DFT-PBE gives SmFeAl (Amm2) a unit cell dimension a of 8.705 Å, a b of 5.463 Å and a lattice parameter c of 9.519 Å. DFT-PBEsol predicts that cerussite (PbCO3) (Pnma, orthorhombic) has a unit cell dimension a of 6.061 Å, a b of 5.164 Å, a lattice parameter c of 8.495 Å, a density of 6.674 g/cc and a ⟨dNN⟩ of 1.553 Å. As measured, it has a = 5.182, b = 8.495, c = 6.144 Å (aragonite type, single crystal, 300 K, Pmcn setting, single-crystal XRD, on the paper's own axes) and a density of 6.6 g/cm³ (cerussite, average for mineral). DFT-r2SCAN predicts that Ti2N2O (Cmc21) (-3% biaxial strain in the (100) plane) has a unit cell dimension a of 10.26 Å, a b of 5.837 Å, a lattice parameter c of 5.272 Å, a density of 2.940 g/cc, a ⟨dNN⟩ of 1.849 Å and a minimum first-shell distance around N of 1.891 Å. rev-vdW-DF2 predicts that WMoSe4 (P-6m2, hexagonal) (P = 4 GPa) has a unit cell dimension a of 3.261 Å, a lattice parameter c of 12.50 Å, a density of 8.590 g/cc, a ⟨dNN⟩ of 2.528 Å and an average distance from the Se site to its 3 nearest neighbors of 2.528 Å. PBE+D3(BJ) predicts that Hf2ZrSe4Te2 (C2/m) (+3% biaxial strain in the (100) plane) has a unit cell dimension a of 14.23 Å, a b of 3.882 Å, a lattice parameter c of 9.274 Å, a density of 6.921 g/cc, a ⟨dNN⟩ of 2.715 Å and a minimum first-shell distance around Se of 2.658 Å. PBE+D3(BJ) predicts that Ta4SnSe10 (R3m) (-1.2% biaxial strain in the (0001) plane) has a unit cell dimension a of 3.437 Å, a lattice parameter c of 94.76 Å, a density of 8.388 g/cc, a ⟨dNN⟩ of 2.620 Å, a minimum first-shell distance around Se of 2.596 Å and a distance from selenium to the furthest atom in its first coordination sphere of 2.709 Å. DFT-PBE predicts that CaRh2O4 (Fd-3m, cubic) has a unit cell dimension a of 8.945 Å, a density of 5.752 g/cc, a ⟨dNN⟩ of 2.100 Å, a minimum first-shell distance around O of 2.077 Å and a distance from oxygen to the furthest atom in its first coordination sphere of 2.237 Å. DFT-PBEsol gives Ga3PAs2 (Imm2, orthorhombic) a unit cell dimension a of 3.952 Å, a b of 11.85 Å, a lattice parameter c of 5.579 Å, a density of 4.959 g/cc, a ⟨dNN⟩ of 2.388 Å and a minimum first-shell distance around As of 2.439 Å. r²SCAN+D3(BJ) predicts that InSb3Te6 (Cm, monoclinic) has a unit cell dimension a of 20.70 Å, a b of 4.280 Å, a lattice parameter c of 7.366 Å, a density of 6.390 g/cc, a ⟨dNN⟩ of 2.983 Å and a cell angle beta (conventional cell) of 97.31 °. DFT-r2SCAN predicts that TaW2N3 (R32, rhombohedral) has a unit cell dimension a of 5.008 Å, a lattice parameter c of 8.644 Å, a density of 15.67 g/cc, a ⟨dNN⟩ of 2.202 Å, a minimum first-shell distance around N of 2.202 Å and a distance from nitrogen to the furthest atom in its first coordination sphere of 2.208 Å. rev-vdW-DF2 gives TaMoSe3Te (P3m1, trigonal) a unit cell dimension a of 3.431 Å, a lattice parameter c of 13.23 Å, a density of 7.898 g/cc and a ⟨dNN⟩ of 2.609 Å. DFT-PBEsol gives WMoCo6 (P-6m2, hexagonal) (P = 10 GPa) a unit cell dimension a of 4.987 Å, a lattice parameter c of 3.993 Å, a density of 12.23 g/cc, a ⟨dNN⟩ of 2.434 Å, a minimum first-shell distance around W of 2.491 Å and a distance from tungsten to the furthest atom in its first coordination sphere of 2.494 Å. DFT-PBEsol gives Sr3SiS (P3m1) a unit cell dimension a of 4.833 Å, a lattice parameter c of 8.200 Å, a density of 3.233 g/cc, a ⟨dNN⟩ of 3.015 Å, a minimum first-shell distance around S of 2.987 Å and a distance from sulfur to the furthest atom in its first coordination sphere of 3.068 Å. DFT-PBE predicts that Hf2SiN4 (I-42d, tetragonal) ((001) biaxial strain, ε = +1.2%) has a unit cell dimension a of 7.346 Å, a lattice parameter c of 6.554 Å, a density of 8.283 g/cc, a ⟨dNN⟩ of 1.850 Å, a minimum first-shell distance around Si of 1.759 Å and a distance from silicon to the furthest atom in its first coordination sphere of 1.759 Å. DFT-PBE predicts that CsMn2P2 (I4/mmm, tetragonal) has a unit cell dimension a of 3.815 Å, a lattice parameter c of 14.78 Å, a density of 4.707 g/cc and a ⟨dNN⟩ of 2.549 Å. Measurements on CsMn2P2 (I4/mmm) find a = 4.095, c = 14.204 Å (298 K, X-ray powder diffraction). DFT-PBEsol predicts that BaTl2 (P63/mmc, hexagonal) ((0001) biaxial strain, ε = +1.5%) has a unit cell dimension a of 5.324 Å, a lattice parameter c of 8.218 Å, a density of 8.990 g/cc, a ⟨dNN⟩ of 3.277 Å, a minimum first-shell distance around Ba of 3.504 Å and a distance from barium to the furthest atom in its first coordination sphere of 4.109 Å. DFT-PBE predicts that GeSi2N4 (P21/m, monoclinic) ((001) biaxial strain, ε = +1%) has a unit cell dimension a of 7.871 Å, a b of 3.015 Å, a lattice parameter c of 7.799 Å, a density of 3.832 g/cc, a ⟨dNN⟩ of 1.762 Å and a minimum first-shell distance around Ge of 1.837 Å. DFT-PBEsol predicts that Ga3AsSb2 (P3m1) has a unit cell dimension a of 4.206 Å, a lattice parameter c of 20.80 Å, a density of 5.498 g/cc and a ⟨dNN⟩ of 2.555 Å. DFT-PBEsol gives Nb2O5 (I4/mmm) a unit cell dimension a of 5.226 Å, a lattice parameter c of 9.606 Å, a density of 3.365 g/cc, a ⟨dNN⟩ of 1.904 Å and a minimum Nb–neighbor distance d_min of 1.884 Å. Measurements on Nb2O5 (phase not stated) find a density of 4.55 g/cm³. DFT-PBE predicts that Al6P2As3Sb (Cm) has a unit cell dimension a of 7.005 Å, a b of 12.13 Å, a lattice parameter c of 6.650 Å, a density of 3.352 g/cc, a ⟨dNN⟩ of 2.445 Å and a cell angle beta (conventional cell) of 90.00 °. DFT-PBE predicts that PtNi3SiGe3 (Pm, monoclinic) has a unit cell dimension a of 5.430 Å, a b of 3.516 Å, a lattice parameter c of 5.934 Å, a density of 9.044 g/cc, a ⟨dNN⟩ of 2.380 Å and a cell angle beta (conventional cell) of 90.11 °. DFT-PBEsol gives orthorhombic PbCl2 (uniaxial strain ∥ [100]: -0.8%) a unit cell dimension a of 7.486 Å, a b of 4.503 Å, a lattice parameter c of 9.083 Å, a density of 6.033 g/cc, a ⟨dNN⟩ of 2.851 Å and a minimum first-shell distance around Cl of 2.832 Å. In experiments on PbCl2 (Pnma), a = 7.608, b = 4.525, c = 9.03 Å (on the paper's own axes). In experiments on unstrained PbCl2 (Pnma), the density is 5.899 g/cm³ (273 K). DFT-r2SCAN gives CrF2 (P21/c, monoclinic) (uniaxial strain ∥ [100]: +1.5%) a unit cell dimension a of 3.598 Å, a b of 4.656 Å, a lattice parameter c of 5.529 Å, a density of 3.830 g/cc, a ⟨dNN⟩ of 1.979 Å and a minimum first-shell distance around F of 1.979 Å. Measurements on CrF2 (P21/c) find a = 3.505 Å (diffraction cell quoted from ICSD 31827, on the paper's own axes). Measurements on unstrained CrF2 (monoclinic, P21/c) find a density of 3.79 g/cm³. DFT-PBE gives Ga3AlAs4 (Pm, monoclinic) a unit cell dimension a of 6.685 Å, a b of 4.066 Å, a lattice parameter c of 7.028 Å, a density of 4.659 g/cc, a ⟨dNN⟩ of 2.488 Å and a cell angle beta (conventional cell) of 90.02 °. DFT-PBEsol predicts that LiAlSe2 (R3m, rhombohedral) has a unit cell dimension a of 3.963 Å, a lattice parameter c of 20.06 Å, a density of 3.502 g/cc and a ⟨dNN⟩ of 2.358 Å. DFT-r2SCAN predicts that δ3-MoN ((0001) biaxial strain, ε = +1.5%) has a unit cell dimension a of 5.835 Å, a lattice parameter c of 5.589 Å, a density of 8.863 g/cc, a ⟨dNN⟩ of 2.150 Å, a minimum first-shell distance around Mo of 2.138 Å and a distance from molybdenum to the furthest atom in its first coordination sphere of 2.235 Å. When unstrained MoN (hexagonal, N superlattice, P63mc) is measured, a = 5.725, c = 5.608 Å. When unstrained MoN (phase not stated) is measured, the density is 9180 kg/m³. DFT-PBEsol gives SnSi4C5 (P3m1, trigonal) (uniaxial strain ∥ [1-100]: +2%) a unit cell dimension a of 3.219 Å, a lattice parameter c of 13.04 Å, a density of 4.182 g/cc, a ⟨dNN⟩ of 1.905 Å, a minimum first-shell distance around Si of 1.847 Å and a distance from silicon to the furthest atom in its first coordination sphere of 1.959 Å. rev-vdW-DF2 gives WMoTe4 (P-6m2, hexagonal) a unit cell dimension a of 3.535 Å, a lattice parameter c of 14.09 Å, a density of 8.604 g/cc and a ⟨dNN⟩ of 2.734 Å. rev-vdW-DF2 gives WMoSe3Te (P3m1) a unit cell dimension a of 3.361 Å, a lattice parameter c of 13.29 Å, a density of 8.227 g/cc, a ⟨dNN⟩ of 2.579 Å, a minimum first-shell distance around Te of 2.720 Å and a distance from tellurium to the furthest atom in its first coordination sphere of 2.720 Å. DFT-PBEsol predicts that TiSiC2 (P3m1) has a unit cell dimension a of 3.241 Å, a lattice parameter c of 5.056 Å, a density of 3.609 g/cc and a ⟨dNN⟩ of 1.913 Å. DFT-PBE predicts that La3TiAl2O9 (P4/mmm) (+1% uniaxial strain along [110]) has a unit cell dimension a of 3.880 Å, a lattice parameter c of 11.56 Å, a density of 6.321 g/cc, a ⟨dNN⟩ of 2.072 Å, a minimum first-shell distance around La of 2.704 Å and a distance from lanthanum to the furthest atom in its first coordination sphere of 2.788 Å. DFT-PBE predicts that a sheet of TiSnS4 (uniaxially strained by +1.5% along a shortest lattice vector) has a unit cell dimension a of 3.602 Å, a b of 6.274 Å, a ⟨dNN⟩ of 2.490 Å, a separation of the outermost nuclei along the surface normal of 2.889 Å, a minimum first-shell distance around Ti of 2.464 Å and a distance from titanium to the furthest atom in its first coordination sphere of 2.492 Å.